DFT results

formula, space group, case, method, remark, calculated band gap [eV], expt.
ordered WS₀.₇₅Se₁.₂₅, "Pm, No. 6", (001) in-plane biaxial strain of +0.8%, HSE06@PBE, -, 1.35, -
Pt₄CuAl₃, "P2/m, No. 10", -, HSE06, -, 0.00, -
VMn₃Se₆, "R3̄, No. 148", (0001) in-plane biaxial strain of +0.8%, r2SCAN, -, 0.00, -
ordered AuAl₀.₅Ga₀.₅S₂, "I222, No. 23", -, BEEF-vdW, doubtful: it relaxed to a cell whose proportions differ from the given one's by over 8%, 1.65, -
SrTaSb₂, "R3̄m, No. 166", -, mBEEF, -, 0.00, -
D022 TaAl3, I4/mmm, -, M06-SX, -, 0.00, "band gap = 0 eV (metallic, no gap)"
SeO2, Pmc21, -2% biaxial strain in the (010) plane, HSE06+D3, -, 5.26, -
ScPdNS, "P4/mmm, No. 123", cell parameters taken from ScNiNS, HSE06, -, 0.00, -
MgZnC, "F4̄3m, No. 216", -, mBJ, -, 1.39, -
C₁₀H₄Br₄N₂, "Cc, No. 9", -, HISS, -, 4.59, -
Pt₃NiTe₈, "R3̄m, No. 166", cell parameters taken from Pt₃NiSe₈, HSE06+D3(BJ), -, 0.00, -
ordered RhSbSe₀.₂₅S₀.₇₅, "R3, No. 146", (0001) in-plane biaxial strain of -1.5%, SCAN0, -, 2.32, -
ordered W₀.₅Mo₀.₅S₂, "P6̄m2, No. 187", -, HSE12s, -, 1.36, "W0.5Mo0.5S2 (alloy, P63/mmc): band gap = 1.4 eV (photoluminescence at ambient conditions)"
ordered CrBr₃.₅Cl₀.₅, "Cm, No. 8", cell parameters taken from Mo₂Br₇Cl, PBE0-1/3, -, 2.56, -
Y₃Co₇Ir₂, "R3̄m, No. 166", -, BEEF-vdW, -, 0.00, -
CO₂, "C222₁, No. 20", -, MS-PBEl, -, 7.64, -
Zr₄Ag₃Pd₅Sn₄, "P4̄3m, No. 215", -, HSE06, -, 0.00, -
ordered PbSnS₁.₅Te₀.₅, "Cm, No. 8", -, HSE06, -, 0.29, -
BeZnSi₂P₄, "Fmm2, No. 42", -, r2SCAN, -, 1.11, -
BiSe2, P-1, at 1 GPa, r2SCAN+D3(BJ), -, 0.77, -
Ni₂Pd₄Au₃In₃, "P3m1, No. 156", -, vdW-DF-C09, -, 0.00, -
Au₂GaAl₂, "Cmc2₁, No. 36", -, HSE06, -, 0.00, -
BaCuBiS₃, "P2₁/m, No. 11", +0.75% strain applied along the [010] axis, GW (G₀W₀@r2SCAN), -, 1.44, -
Mg₂HfGeO₆, "R3, No. 146", "R3 ordering, 46% unlike pairs", HSE06, -, 5.94, -
ZrTa3Pt2Ge4, Cm, "+1% uniaxial strain along [001], other dimensions held", HSE12+SOC, -, 0.00, -
Ba₂Cu₂Cd₂S₅, "C2/m, No. 12", -, HSE06, -, 2.16, band gap = 2.21 eV (UV-vis diffuse reflectance)
Ta₃Zr₂Fe₂, "C2/m, No. 12", -, HSE06, -, 0.00, -
C₃H₅N₃O₈, "Cmc2₁, No. 36", -, evGW0@PBEsol, -, 7.92, -
Pt₃Cu₄, "R3m, No. 160", (101̄0) in-plane biaxial strain of +3%, optPBE-vdW, -, 0.00, -
ZrGeO4, P4/nbm, +2% biaxial strain in the (001) plane, HSE06, -, 5.08, -
BaCdAsF, "P4/nmm, No. 129", -1.5% strain applied along the [001] axis, GW (G₀W₀@HSE06), -, 1.87, -
TaW₄Ru₄, "I4/mmm, No. 139", -, HSE06, -, 0.00, -